Computed values

[DFT-HSE06] dinickel boride [P6_3/mmc, hexagonal]: bulk modulus K = 206 GPa [observed: Ni2B (I4/mcm): bulk modulus = 236.8 GPa (powder, high-pressure X-ray diffraction)]
[DFT-PBEsol] Cu2InBTe4 [I-4, tetragonal]: bulk modulus K = 62 GPa
[PET-OMat-S (machine-learned potential)] Ca2EuLa3Zn3In3 [Imm2, orthorhombic]: bulk modulus K = 39 GPa
[DFT-PBEsol] Zr8Ni3Ge [P422, tetragonal]: bulk modulus K = 127 GPa
[DFT-HSE06] Ti2ZnAl3 [R-3m, rhombohedral]: bulk modulus K = 121 GPa
[PET-OMat-S (machine-learned potential)] LaHfIr2 [P4/mmm]: bulk modulus K = 141 GPa
[rVV10] Sn3ZnO4 [Amm2, orthorhombic]: bulk modulus K = 34 GPa
[DFT-PBEsol] Zr4PdAu [P4/mmm, tetragonal]: bulk modulus K = 134 GPa